Computed values

Within HISS, monoclinic NbV$_2$Al$_3$ (space group #12) is found to have a density of electronic states g(E) within roughly 0.2 eV on either side of the Fermi level of 0.364 states/eV per atom. Mg2ZrO4 (space group C2/m) was studied in DFT-PBEsol, where its mean atomic volume equals 12.8 A^3/atom. Within r²SCAN+SOC, cubic Fr$_2$MnCl$_6$ (space group #225) is found to have a magnetization M of 0.33 μ_B/atom. Ruddlesden-Popper Ba$_2$SnO$_4$ (uniaxial [110] strain of +2%, laterally clamped) was studied in GLLB-SC, where its theoretical lowest direct band-gap energy E$_{dir}$ equals 5.389 eV. Within DFT-PBEsol, MgLa2SnO6 (space group R-3) (+0.8% uniaxial strain along [0001]) (remark: without LO-TO splitting) is found to have a highest Γ-point phonon frequency of 661 1/cm. As measured, unstrained MgLa2SnO6 (P21/c) has a highest zone-centre phonon of 668.6 cm⁻¹ (powder, Raman). LaYPd2Ga2 (space group P-3m1) was studied in DFT-r2SCAN, where its mean atomic volume equals 21.4 A^3/atom. Within SCAN+rVV10, LaTi2GaC (space group P4/mmm) (remark: doubtful: the cells may be in different spin or electronic states, so their differences needn't come from the stated change) is found to have a density of electronic states g(E) within roughly 0.2 eV on either side of the Fermi level of 0.693 states/eV per atom. monoclinic MgAgSeSO$_6$ (space group #8) was studied in DFT (LDA) (remark: doubtful: it includes the strain energy of another functional's geometry), where its heat of formation equals -1.40 eV per atom. Within mBJ, ilmenite-type NiTiO$_3$ (remark: not the ground state) is found to have a largest local magnetic moment (spin contribution) of 1.788 Bohr magnetons. When it is measured, the ordered moment is 2.25 μB (powder, for Ni, neutron diffraction). Within PET-MAD-S 1.6 (machine-learned potential), orthorhombic YZrAg$_2$ (space group #38) is found to have an incompressibility of 81 GPa. tetragonal Ir$_2$CdAl (space group #123) was studied in vdW-DF3-opt2, where its density of electronic states g(E) within roughly 0.2 eV on either side of the Fermi level equals 0.359 states/eV per atom and its average v$_F$ equals 6.847 10⁵ m/s. zinc-blende BeSe (+0.8% (110) biaxial strain) was studied in DFT-HSE06, where its theoretical lowest direct band-gap energy E$_{dir}$ equals 5.214 eV. In experiments on unstrained BeSe (zincblende, F-43m), the smallest direct gap is 5.5 eV (direct gap at zone centre).